First-principles data

Compound, Symmetry, Case, Functional, Remark, Result, observed
chalcopyrite AgGaTe2, -, -, DFT (PBEsol), -, V/N 30 A^3/atom, volume = 29.51 Å³/atom (diffraction)
LaPd4Al, "Cmmm, No. 65", -, r2SCAN meta-GGA, -, "near-Fermi-level density of states (DOS, window half-width ≈ 0.2 eV) 0.301 states/eV per atom; G_H 45.01 GPa; E_VRH 121.3 GPa; polycrystalline Poisson's ratio ν (Hill average) 0.347; longitudinal wave speed c_L in a polycrystal 4.625 km s⁻¹; polycrystalline transverse sound velocity 2.237 km s⁻¹", -
Ag2AuGaF6, "C2/m, No. 12", -, DFT (PBEsol), -, G_H 18.91 GPa; E_VRH 50.96 GPa; polycrystalline Poisson's ratio ν (Hill average) 0.348; longitudinal wave speed c_L in a polycrystal 3.379 km s⁻¹; polycrystalline transverse sound velocity 1.632 km s⁻¹; Debye temperature derived from elastic moduli 226.9 K, -
Na2VS2F, C2/m, +2.25% shear strain between [010] and [100], DFT (PBEsol), -, net spin moment 0.0 μ_B/atom, -
LiCrO2, "C2/m, No. 12", -, GW (G0W0@r2SCAN), -, calculated VBM–CBM gap 4.2 eV, -
chalcostibite CuSbS2, -, at 3 GPa, r2SCAN meta-GGA, -, V/N 20 A^3/atom, CuSbS2 (Pnma) at ambient pressure: volume = 20.69 Å³/atom (diffraction)
SrFeSn2Ge, I4mm, -, r2SCAN meta-GGA, -, elastic stiffness c13 37.15 GPa; elastic stiffness c33 89.96 GPa; elastic stiffness c44 19.64 GPa; highest spin magnetic moment among all atomic sites 2.274 μB; polycrystalline Poisson's ratio ν (Hill average) 0.311; longitudinal wave speed c_L in a polycrystal 3.684 km s⁻¹, -
PtNi4, "I4/mmm, No. 139", -, r2SCAN+rVV10, -, "near-Fermi-level density of states (DOS, window half-width ≈ 0.2 eV) 1.267 states/eV per atom; spin polarisation near the Fermi level -74.33 %; highest spin magnetic moment among all atomic sites 0.817 μB; m_L (most magnetic element) 0.053 μB", -
Rb2PbHfSe4, "P2/m, No. 10", -, PET-OMat-S (machine-learned potential), without LO-TO splitting, highest phonon wavenumber at q = 0 (without LO–TO splitting) 174 cm-1, -
AgTiBi2Te4, "P2/m, No. 10", at 2 GPa, DFT (PBEsol), -, V/N 26 A^3/atom, -
La3Ni2S6, "I4/mmm, No. 139", -, PET-MAD-S 1.6 (machine-learned potential), -, G_H 29.54 GPa; E_VRH 78.29 GPa; elastic stiffness c11 117.8 GPa; elastic stiffness c12 73.45 GPa; elastic stiffness c13 40.55 GPa; elastic stiffness c33 128.4 GPa, -
BeCdSnO4, "I-4, No. 82", -, r2SCAN meta-GGA, -, G_H 36.06 GPa; E_VRH 95.86 GPa; elastic stiffness c11 173.9 GPa; elastic stiffness c12 93.21 GPa; elastic stiffness c13 71.02 GPa, -